First-principles data

* tantalum iridium oxide TaIrO₄ (#14), under 5 GPa: PBEsol calculated energy gap 0.25 eV
* InAl3N4 (Cm), +3% uniaxial strain along [010]: PBEsol conduction-band effective mass 0.23 mₑ
* CuIn (P-3m1): PBE (remark: doubtful) average vF 9.318 10⁵ m/s
* HfSnSe4 (P-3m1), at 1.5 GPa: HSE06 calculated energy gap 0.70 eV
* Al3PAs2 (P3m1): PBE0 calculated smallest valence-to-conduction band gap at the same k-point 3.540 eV
* cubic Cs3AlF6 (Fm-3m), +2% uniaxial strain along [111], other dimensions held: RPBE conduction-band effective mass 0.46 mₑ
* TaMoCSi (#160), under biaxial strain of +0.8% in the (0001) plane: PET-OMat-S (machine-learned potential) mean atomic volume 13.7 Å³/atom
* δ-WN (P-6m2), +1.6% uniaxial strain along [1-100]: LDA density of states within about 0.2 eV of the Fermi energy 0.481 states/eV per atom, average vF 7.369 10⁵ m/s, strain energy per atom 4.510 meV/atom, uniaxial tensile stress (negative in compression) 9.105 GPa
* indium gallium oxide InGaO₃ (#155), under biaxial strain of +3% in the (101̄0) plane: PET-OMAD-S (machine-learned potential) mean atomic volume 11.6 Å³/atom [measured: unstrained InGaO3 (P63/mmc): volume 11.42 Å³/atom (diffraction)]
* YGaAlN3 (Imm2), +2.4% biaxial strain in the (001) plane: PET-OMat-S (machine-learned potential) strain energy per atom 15.67 meV/atom, mean in-plane normal stress in the tension-positive convention 8.984 GPa
* Hf2TaTiO8 (Pmm2): PBEsol (remark: doubtful) density of states within about 0.4 eV of the Fermi energy 0.292 states/eV per atom, degree of spin polarisation around EF 62.18 %
* magnesium copper oxide Mg₄CuO₅ (#139): LDA density of states within about 0.2 eV of the Fermi energy 0.289 states/eV per atom
* TlAl intermetallic (#65): rev-vdW-DF2 density of states within about 0.2 eV of the Fermi energy 0.444 states/eV per atom, average vF 13.55 10⁵ m/s
* ordered Mg₀.₅Cd₀.₂₅Hg₀.₂₅Te (#8), under biaxial strain of -0.75% in the (001) plane: mBJ conduction-band effective mass 0.20 mₑ
* gadolinium monobismuthide (GdBi) (#225), +1.6% (111) biaxial strain, out-of-plane dimension fixed: r2SCAN+D4 magnetization M 3.50 μB/atom
* Tl₂BiSbTe₄ (#12), uniaxial strain ∥ [100]: -0.75%: PBE mean atomic volume 35.1 Å³/atom